{"formula": "C2H3KS3", "sg": "P21/c", "xc": "r2SCAN+rVV10", "hole density of states mass [m_e]": 12, "effective density of valence states at 300 K [per cm³]": 1e+21, "distance to the next valence band [eV]": 0.00}
{"formula": "K2TlYO4", "sg": "P2/m", "xc": "r2SCAN", "mean Bader basin volume (K) [Å³]": 18.1, "mean Bader basin volume (Tl) [Å³]": 16.8, "mean Bader basin volume (Y) [Å³]": 12.6, "mean Bader basin volume (O) [Å³]": 15.3}
{"formula": "monoclinic Cs₄PuF₇", "sg": "C2/m, No. 12", "xc": "r2SCAN", "electron mass (along b) [m_e]": 7.8}
{"formula": "trigonal FePaMoO₆", "sg": "P3̄1c, No. 163", "xc": "HSE06", "sizes of the largest moments within atomic spheres (Fe) [μB]": 4.06, "sizes of the largest moments within atomic spheres (Mo) [μB]": 0.95}
{"formula": "orthorhombic C₄H₈N₂O₂", "sg": "Pbca, No. 61", "experiment": "volume = 8.46 Å³/atom (113 K, diffraction)", "xc": "r2SCAN+rVV10", "volume [Å³ per atom]": 8.1}
{"formula": "tetragonal NbRuRhGe", "sg": "I4̄m2, No. 119", "xc": "r2SCAN", "interband ε2 (0.5 eV)": 48, "interband ε2 (0.75 eV)": 38, "interband ε2 (1 eV)": 26, "interband ε2 (1.25 eV)": 25, "interband ε2 (1.5 eV)": 32, "interband ε2 (2 eV)": 28}
{"formula": "orthorhombic CaAuGe₂", "sg": "Cmcm, No. 63", "xc": "r2SCAN", "mean interband ε2 from 800 to 2500 nm": 25}
{"formula": "monoclinic La₈PtGa₂", "sg": "C2/m, No. 12", "xc": "r2SCAN", "states at the Fermi level [per eV per atom]": 0.79}
{"formula": "orthorhombic Co₃Pd₂Ga₈", "sg": "Cmmm, No. 65", "xc": "r2SCAN", "net magnetic moment [μB per atom]": 0.01}
{"formula": "orthorhombic ordered KBr₀.₂₅Cl₀.₇₅", "sg": "Cmmm, No. 65", "xc": "r2SCAN+rVV10", "mean electron effective mass [electron masses]": 0.43}
{"formula": "trigonal AcH₂At", "sg": "P3̄m1, No. 164", "xc": "r2SCAN+rVV10", "hole mass (in the ab plane) [m_e]": 0.97, "hole mass (along c) [m_e]": 3.3}
{"formula": "Ba3Sc2O6", "sg": "I4/mmm", "xc": "r2SCAN shifted to the HSE06 gap", "refractive index at long wavelengths": 1.95, "electronic permittivity": 3.82, "refractive index at 589 nm": 1.99, "birefringence at long wavelengths": 0.052, "birefringence at 589 nm": 0.057, "Abbe number": 34}
{"formula": "orthorhombic Sr₄Ru₃O₁₂", "sg": "Pmn2₁, No. 31", "xc": "r2SCAN", "mean Bader basin volume (Sr) [Å³]": 15.8, "mean Bader basin volume (Ru) [Å³]": 9.5, "mean Bader basin volume (O) [Å³]": 12.6}
{"formula": "monoclinic AgAu₈Ge₂", "sg": "C2/m, No. 12", "xc": "r2SCAN", "unscreened plasma energy of free electrons [eV]": 5.04, "least unscreened plasma energy over polarisations [eV]": 4.57, "plasmonic quality −ε1/ε2 at 633 nm": 1.0, "sunlight absorbed by an opaque piece [%]": 27, "daylight through a 10 nm film [%]": 27, "width of hyperbolic range [eV]": 0.00}
{"formula": "Cs3RbZn2Cl8", "sg": "P-3m1", "xc": "r2SCAN+rVV10 shifted to the HSE06 gap", "refractive index at long wavelengths": 1.61, "electronic permittivity": 2.60, "refractive index at 589 nm": 1.63, "birefringence at long wavelengths": 0.033, "birefringence at 589 nm": 0.035, "Abbe number": 48}
{"formula": "monoclinic ZrNiAl₃", "sg": "P2₁/m, No. 11", "xc": "r2SCAN", "reflectance (450 nm) [%]": 50, "reflectance (550 nm) [%]": 51, "reflectance (633 nm) [%]": 52, "reflectance (650 nm) [%]": 52}